Computed values

At the LDA level, an ultrathin sheet of rhombohedral AlInCdS4 [R3m, rhombohedral] (1 ML) (remark: doubtful) shows an ionization energy of 5.5 eV.
At the PBEsol+D3 level, the (111) surface of Cs2SnI6 [Fm-3m] (20.0 Å film) shows an ionization energy of 5.5 eV. Measurements on Cs2SnI6 (Fm-3m) find an ionisation energy of 5.94 eV (powder, 300 K, UPS).
At the PBE level, a slab cut parallel to the (110) plane of SnSeS (thickness ≈ 8 Å, indexed as {100} in the underlying cubic cell) shows an ionization energy of 5.9 eV.
At the rev-vdW-DF2 level, an ultrathin sheet of monoclinic WTeS [C2/m, monoclinic] (1 ML) shows an ionization energy of 5.0 eV.
At the PBE level, trigonal CdHgSTe(11-20) surface [P3m1, trigonal] (film thickness 8.7 Å) shows an ionization energy of 5.5 eV.
At the HSE06 level, the (10-11) surface of hexagonal-diamond Ge [P63/mmc] (7.7 Å film, hydrogen-capped) shows an ionization energy of 4.9 eV.
At the PBEsol level, tetragonal LaTeF(100) surface [P4/nmm, tetragonal] (film thickness 10.6 Å) shows an ionization energy of 4.3 eV.
According to HSE06, the (010) surface of Ga2AlAsSb2 [Imm2] (8.5 Å film) has an ionization energy of 5.1 eV.
At the PBEsol level, tetragonal Mn2Ba2OSe2F2(100) surface [I4/mmm, tetragonal] (film thickness 4.2 Å) shows an ionization energy of 4.1 eV.
At the PBEsol level, the (111) surface plane of cubic diamond (C) (H-terminated 10.3 Å slab) shows an ionization energy of 3.6 eV.
According to PBE, rhombohedral YKF4(11-20) surface [R-3m, rhombohedral] (film thickness 8.1 Å) has an ionization energy of 7.6 eV.
At the HSE03 level, an ultrathin sheet of CdCl2-type CoCl2 (2L) shows an ionization energy of 8.1 eV.